Computed values

Task: estimate the r2SCAN result for TlCuMnSe₂ (space group I-4m2).
Answer: mean atomic volume 22.9 Å^3/atom

Task: estimate the HSE06 result for PbBeSiO₄ (space group Cc).
Answer: calculated smallest valence-to-conduction band separation at the same k-point 5.34 eV

Q: What does r2SCAN+rVV10 give for BeICl (space group Cmmm)?
A: The elastic shear modulus is 7.4 GPa and the elastic modulus (E) is 18.8 GPa.

Measurements on SnO (tetragonal, P4/nmm) find a density of 6.446 g/cm³.
Task: estimate the optB86b-vdW result for SnO (space group Iba2).
Answer: crystallographic density D_x 5.64 g/cm^3 and signed distance to the hull of all other phases (positive above) 31 meV per atom

Task: estimate the r2SCAN result for hexagonal CsMgCl₃ (space group P6₃/mmc).
Answer: magnetic moment per atom 0.00 μB per atom

Q: What does r2SCAN give for TlSr₂NbO₆ (space group P2₁/c)?
A: The magnetic moment per atom is 0.00 μB per atom.

Task: estimate the r2SCAN+rVV10, from the optical spectrum result for InTaS₂ (space group P6₃/mmc).
Answer: intraband plasma frequency 3.18 eV

Task: estimate the HSE06 result for Li2GeF6 (space group Fm-3m).
Answer: E_form -2.60 eV per atom

Task: estimate the r2SCAN+rVV10 result for CsRbF₂ (space group Fm-3m).
Answer: magnetic moment per atom 0.00 μB per atom

Task: estimate the r2SCAN+rVV10 result for Cd₅Te₄Cl₂ (space group P4₂/nmc).
Answer: conduction-band density of states effective mass 0.13 m₀, m*_e along the lightest axis 0.13 m₀, heaviest principal electron mass 0.15 m₀, energy separation to the next conduction band at the CBM 0.52 eV, hole DOS mass 2.03 m₀ and lowest hole effective mass in any crystal direction 0.53 m₀

Q: What does r2SCAN give for KCdAs (space group P4/nmm)?
A: The electronic dielectric permittivity ε_el (r2SCAN meta-GGA) is 8.47.

Q: What does HSE06 give for Cu3PoS3Cl (space group R3m)?
A: The E_form is -0.33 eV per atom.

When InS (β, orthorhombic) is measured, the smallest direct gap is 2.58 eV.
Q: What does r2SCAN+rVV10 give for InS (space group R3m)?
A: The calculated smallest valence-to-conduction band separation at the same k-point is 1.21 eV.

Task: estimate the r2SCAN+rVV10 result for RbFeS₂ (space group Immm).
Answer: effective hole mass m_h* along the direction of largest mass 8.75 m₀, energy separation between the highest and second-highest valence bands at the VBM k-point 0.33 eV, smallest splitting between the lowest and next conduction bands near the conduction band minimum 0.01 eV and minimum splitting between the top two valence bands near the VBM 0.19 eV

Q: What does PBEsol give for HfTi₂Os₃ (space group P4/mmm)?
A: The ρ_ph(300 K) along the highest-conductivity axis, with SOC is 5.16 micro-ohm cm, the electrical resistivity anisotropy ratio (max/min) including spin-orbit coupling is 1.03, the ρ_ph(77 K) from Ziman's formula (SOC included) is 0.60 micro-ohm cm, the relative temperature coefficient of the electron-phonon resistivity, d(ln ρ)/dT, at 300 K with spin-orbit coupling (SOC) is 0.385 % per K, the Drude momentum relaxation time at T = 300 K including spin–orbit interaction is 54.2 fs and the ħω_p (PBEsol+SOC) is 4.15 eV.

Q: What does r2SCAN give for FeSnSe₂ (space group Pmmn)?
A: The E_form is -0.38 eV per atom.

Task: estimate the phonons at Γ and the response to a field (r2SCAN+rVV10) result for Tl₂TeO₃ (space group P3) (temperature: 300, carriers: holes, doping: 19).
Answer: DC dielectric constant specified in the AMSET settings 14.4 and ħω_po 24 meV

Q: What does r2SCAN give for Y₂AsS (space group R-3m)?
A: The minimum plasma frequency over polarization directions is 4.88 eV, the integrated solar absorptance A_sol of an optically flat surface is 49 % and the T_vis (daylight, 200 nm thick film) is 8 %.

Q: What does BEEF-vdW give for CsLiTeO3 (space group R3m)?
A: The calculated smallest valence-to-conduction band separation at the same k-point is 4.08 eV.

Task: estimate the PBEsol result for PtCuIn₃Sn (space group Pmm2) (wavelength: 900, thickness: 10).
Answer: C* (CIE L*C*h) 2, integrated solar absorptance A_sol of an optically flat surface 27 %, T_vis (daylight, 10 nm thick film) 17 %, hyperbolic bandwidth 0.00 eV and ΔR between polarizations at 900 nm 7 points

Q: What does r2SCAN give for YbAc2S4 (space group I-42d)?
A: The E_form is -2.47 eV per atom.

Q: What does r2SCAN give for Cs₂BrClF₂ (space group I4mm)?
A: The crystallographic density D_x is 3.87 g/cm^3, the signed distance to the hull of all other phases (positive above) is 10 meV per atom and the energy of cohesion is 2.96 eV per atom.

Task: estimate the r2SCAN result for KH₂F₃ (space group Immm).
Answer: magnetic moment per atom 0.00 μB per atom

Q: What does r2SCAN give for CaPd₃ (space group Pm-3m)?
A: The magnetic moment per atom is 0.00 μB per atom.

Q: What does r2SCAN give for Ti₃N₂H (space group P-3m1)?
A: The electron-phonon resistivity at 300 K along the direction of highest conductivity is 54.46 micro-ohm cm.

Task: estimate the r2SCAN+rVV10 result for La₂CoN₃ (space group Immm).
Answer: magnetic moment per atom 0.35 μB per atom

As measured, SrNb2O6 (P21/c) has a band gap of 4.18 eV (powder, UV-vis diffuse reflectance absorption edge).
Q: What does HSE06 give for monoclinic SrNb₂O₆?
A: The calculated energy band gap is 4.53 eV.

Q: What does phonons alone in PBEsol, at 300 K give for Lu₂AlSi₂ (space group Immm)?
A: The electronic mean free path ℓ at T = 300 K is 8.0 nm.

Q: What does r2SCAN+rVV10 give for LiCa₂ScSe₄ (space group Cmmm)?
A: The magnetic moment per atom is 0.00 μB per atom.

When InP (F-43m) is measured, the hole mass is 0.4 m_e (averaged).
Q: What does r2SCAN+rVV10 give for zinc-blende InP?
A: The effective hole mass m_h* along the direction of largest mass is 0.47 m₀, the energy separation between the highest and second-highest valence bands at the VBM k-point is 0.00 eV, the smallest splitting between the lowest and next conduction bands near the conduction band minimum is 3.20 eV and the minimum splitting between the top two valence bands near the VBM is 0.00 eV.

Task: estimate the HSE06 result for KNaNb2O6 (space group R3m).
Answer: calculated smallest valence-to-conduction band separation at the same k-point 3.71 eV

Task: estimate the r2SCAN result for CaThNi₈B₂ (space group P6/mmm).
Answer: crystallographic density D_x 8.58 g/cm^3, signed distance to the hull of all other phases (positive above) -49 meV per atom, energy of cohesion 5.23 eV per atom and density of states at the Fermi energy 0.29 per eV per atom